compound	space group	case	functional	remark	calculated bandgap energy [eV]	experiment
SnO	Pmn21	+0.5% uniaxial strain along [001]	PBEsol+D3(BJ)	doubtful: it relaxed to a cell whose proportions differ from the given one's by over 8%	0.92	unstrained SnO (P4/nmm): band gap = 0.7 eV (indirect, optical absorption)
Sc4AlInN6	Pm	-	HSE06+D3(BJ)-ATM	-	2.00	-
ZrNBr	-	2D slab, on the lattice of ZrNCl	HSE06@PBE	-	2.86	-
LaSi₂NbO₈	I-4m2, No. 119	-	DFT-PBE	-	2.31	-
Sc₂O₃	R-3c, No. 167	-	HSE03	-	5.79	Sc2O3 (cubic, Ia-3): band gap = 6.0 eV
NaI	P6₃/mmc, No. 194	-	GW (G0W0 from PBE)	-	5.80	NaI (Fm-3m): band gap = 5.9 eV (300 K, Tl-activated scintillator)
Hg₄GeS₆	Cc, No. 9	+1.5% biaxial strain in the (001) plane, other dimensions held	HSE06@PBE	-	1.11	-
spinel NiCr₂O₄	Fd-3m, No. 227	-	DFT-HSE06	-	0.00	optical gap = 1.8 eV (spinel, ceramic, 298 K, UV-Vis absorption)
KMgYN2	P-4m2	at 3 GPa	HSE06@PBE	-	2.30	-
Al₂TeSe	R3m, No. 160	-	HSE06@PBE	-	1.44	-
Te₂MoO₉	Cmmm, No. 65	-	DFT-r2SCAN	-	0.78	-
FeNiP2Br2	Pm	-2.4% biaxial strain in the (001) plane	DFT (LDA)	-	0.00	-
CdI2-type CoBr₂	-	-	r2SCAN+rVV10	-	1.43	CoBr2 (P-3m1): band gap = 3.0 eV (film, 1 layer, scanning tunnelling spectroscopy)
GaAlN₂	P3m1, No. 156	P3m1 order with 33% unlike pairs	DFT-r2SCAN	-	3.22	-
FeCo2Pt	Pmm2	-	DFT (LDA)	-	0.00	-
SrPbRu₂O₆	Pmma, No. 51	Pmma order with 33% unlike pairs	DFT-HSE06	-	0.00	-
Y₃BiO₄Se₂	Amm2, No. 38	-	DFT (LDA)	-	1.63	-
GaAl3PAs3	Cm	-	PBE0@PBE	-	2.75	-
baddeleyite-type NbNO	P21/c	-	DFT (LDA)	-	1.55	NbNO (P21/c): optical gap = 2.1 eV (at an unstated temperature, on a film)
WMoTe4	P-3m1	+2% uniaxial strain along [0001], other dimensions held	HSE06@PBE	-	1.15	-
BeTe	Fm-3m	-	DFT-r2SCAN	-	0.00	BeTe (F-43m): band gap = 2.8 eV (indirect)
KSc₃VP₄	P-43m, No. 215	-1.2% biaxial strain in the (001) plane	DFT-r2SCAN	-	0.00	-
MgAg	Pm-3m, No. 221	on the lattice of YAg	SCAN	-	0.00	-
MnFe₃	P4/mmm, No. 123	+3% biaxial strain in the (100) plane, other dimensions held	optB88-vdW	-	0.00	-